First-principles data

PBE gives Pd2MgLi (Fm-3m, No. 225) a net moment of 0.00 μB/atom.
r2SCAN predicts that Bi2MnMgBa (P3m1, No. 156) has a largest atomic moment of 4.45 μB, a magnetisation of 0.00 T and a lead of parallel spins over the best other order of -35 meV per magnetic atom.
HSE06 gives CuLu2LiTe4 (P3m1, No. 156) a calculated least direct gap of 2.39 eV.
r2SCAN predicts that PtY2C (R-3m, No. 166) has a volume of 19.6 Å³/atom.
r2SCAN gives OsRhO4 (Cmmm, No. 65) a density of 9.37 g/cm³, a cohesive energy of 5.27 eV/atom and a states at Fermi level of 0.115 per eV per atom.
derived from r²SCAN and from AFQMC on cohesion (with the RPA's size correction) predicts that BeCN2 (Pbcm) has a cohesive energy by AFQMC per volume of 0.618 eV/Å³.
r2SCAN gives MnSr3AsF5 (R3m, No. 160) a density of 4.45 g/cm³, an energy above competing phases of 102 meV/atom and a cohesive energy of 4.92 eV/atom.
PBE gives ZrRu2P2 (I4/mmm) an energy of formation of -0.86 eV/atom.
r2SCAN gives YLi2RbF6 (P2_1, No. 4) a bulk modulus of 54 GPa.
HSE06 predicts that GeSi2O6 (C2) has a calculated least direct gap of 6.99 eV.
PBE+U gives NiMnPO4F (C2/c, No. 15) a largest atomic moment of 4.24 μB, a magnetisation of 0.00 T and a lead of parallel spins over the best other order of -13 meV per magnetic atom.
r2SCAN predicts that ReTiP (Pnma, No. 62) (without spin polarization) has a bulk modulus of 238 GPa.
PBEsol+DMFT at 600 K predicts that AlNiLi2O4 (P2/m, No. 10) has a magnetic ions' share of the states at the poorer edge of that gap of 1 %.
r²SCAN+rVV10 gives sodium lanthanum sulfide (R3m, No. 160) a net moment of 0.00 μB/atom.
r2SCAN gives HfBeF6 (Fm-3m, No. 225) an energy of formation of -3.75 eV/atom.
PBE predicts that Ti2ReB2 (P4/mbm) has a shear modulus of 192.1 GPa and a Young's modulus of 460 GPa.
r²SCAN+U gives Mn3CoO8 (Pm, No. 6) a density of 4.97 g/cm³ and an energy above competing phases of 46 meV/atom.
r²SCAN+U predicts that VSiF6 (P-31c, No. 163) has a density of 3.65 g/cm³ and an energy above competing phases of 20 meV/atom.
r2SCAN predicts that CaAgP (Pnma) has an energy of formation of -0.86 eV/atom.
r²SCAN+rVV10 predicts that Bi2TbO4I (P4/mmm, No. 123) has a volume of 18.3 Å³/atom. When Bi2TbO4I (P4/mmm) is measured, the volume is 18.33 Å³/atom (diffraction).
HSE06 predicts that KTeO3 (Ima2, No. 46) has a calculated least direct gap of 3.13 eV.
r²SCAN+rVV10 gives Nb5Cu2Li2S10 (Cm, No. 8) (without spin polarization) a volume of 17.3 Å³/atom.
r2SCAN predicts that Sr2Ga2B4O11 (P-1, No. 2) has an electronic permittivity by r2SCAN of 3.08.
r²SCAN+U gives ferric oxide (R-3, No. 148) a net moment of 1.00 μB/atom. When Fe2O3 (maghemite) is measured, the saturation moment per atom is 0.476 μB (powder).
r2SCAN predicts that Al2Os2LaC (P4/mmm, No. 123) has a net moment of 0.00 μB/atom.
PBE predicts that BaCs2AsI (P4/nmm, No. 129) has an energy of formation of -1.04 eV/atom.
r2SCAN gives CuNiMnGe (F-43m, No. 216) a density of 8.31 g/cm³, a cohesive energy of 4.06 eV/atom and a states at Fermi level of 0.343 per eV per atom.
r²SCAN+U+rVV10 predicts that KLiMn2O4 (Cmcm) has a net moment of 0.00 μB/atom.
r2SCAN predicts that Sn3PbCs4 (Cc, No. 9) has a calculated least direct gap of 1.34 eV.
r²SCAN+U predicts that CuCrF6 (P21/m) has a largest atomic moment of 2.21 μB and a magnetisation of 0.00 T.
HSE06 predicts that TlSiTe2 (P21/c) has a calculated least direct gap of 1.80 eV.
r2SCAN predicts that LuBiB2O6 (P2_1, No. 4) has an energy above competing phases of 33 meV/atom.